First-principles data

According to r2SCAN+U, the (011) surface of NiSO4 (Cmcm) (on: cation) has an adsorption energy of H2O on a metal or metalloid ion of -1.39 eV, an adsorption energy of NH3 on a metal or metalloid ion of -1.66 eV and an adsorption energy of H2O on a metal or metalloid ion less that of NH3 of 0.27 eV.
At the r2SCAN+U+rVV10 level, the (011) facet of Cu3O2(O2) (#2) shows a work function of 6.14 eV.
At the G0W0@r2SCAN level, scrutinyite-type SnO2 shows a calculated excess of the least direct gap over the band gap by G0W0, before the exciton of 0.00 eV.
According to r2SCAN, Zr4Zn5Al9 (#65) has a magnetic moment of 0.00 μB per atom.
At the r2SCAN level, interstitial He in RbAlTaO3F3 (Ima2) shows a change of the cell's net moment with one He atom added of 0.00 μB.
At the r2SCAN level, the (100) facet of Co2FeN3 (#44) (slab: large) shows an adsorption energy of COOH by r2SCAN of -1.61 eV, an adsorption energy of HCOO by r2SCAN of -1.76 eV and an adsorption energy of COOH less that of HCOO by r2SCAN of 0.15 eV.
According to r2SCAN, NaSrB2S4 (#140) has a magnetic moment of 0.12 μB per atom.
According to r2SCAN, CoIr3 (#221) has a mean surface energy of the equilibrium shape of 2.48 J/m², a flatness of the equilibrium shape of 1, an elongation of the equilibrium shape of 1, a sphericity of the equilibrium shape of 0.93 and a formation energy of a 5 nm particle of 0.314 eV per atom.
According to r2SCAN+rVV10, LiMg3InO5 (#8) has a volume of 9.8 Å³ per atom.
According to r2SCAN, Re3Al2Si4 (#69) has a magnetic moment of 0.00 μB per atom.
According to r2SCAN+rVV10, Rb7Al6Si6 (#107) has a formation energy of -0.05 eV per atom.
According to r2SCAN+rVV10, SnGeS4 (#50) has a bulk modulus of 31 GPa.
At the r2SCAN level, Ni12Cu4Zn6PbBi2 (P4/mmm) shows a formation energy of -0.08 eV per atom.
According to r2SCAN, ZnHfZrN3 (#8) has a formation energy of -1.37 eV per atom.
At the HSE06+D3 level, CuBSe2 (#33) shows a magnetic moment of 0.00 μB per atom.
At the r2SCAN level, the (0001) facet of RbNaSc2O4 (#194) shows a semilocal ionisation energy of 1.16 eV and a semilocal electron affinity of -3.05 eV.
At the r2SCAN level, CaIrAs (#62) shows a bulk modulus of 112 GPa.
According to r2SCAN, ThB2O5 (#14) has a volume of 10.1 Å³ per atom. In experiments on ThB2O5 (C2/c), the volume is 12.59 Å³/atom (diffraction).
At the HSE06 level, Ga4Al2O9 (C2/m) shows a volume of 10.1 Å³ per atom.
According to r2SCAN, the (10-10) facet of YRh2 (#194) has an adsorption energy of whole N2 in r2SCAN of -1.58 eV.
At the r2SCAN level, Sr2ScV2O9 (#11) shows a formation energy of -2.98 eV per atom.
According to G0W0@r2SCAN, Ca3PN (#62) (start: r²SCAN) has a least direct gap by G0W0 from r2SCAN of 2.50 eV and an excess of the least direct gap over the band gap by G0W0 from r2SCAN of 0.00 eV.
According to DD-r2SCANH with spin-orbit coupling, LiCa2AlAs2Se (P2/m) has an excess of the least direct gap over the band gap by DD-r2SCANH of 0.00 eV.
At the HSE06 level, K3NaZn12O14 (Pm) shows a calculated band gap of 2.23 eV.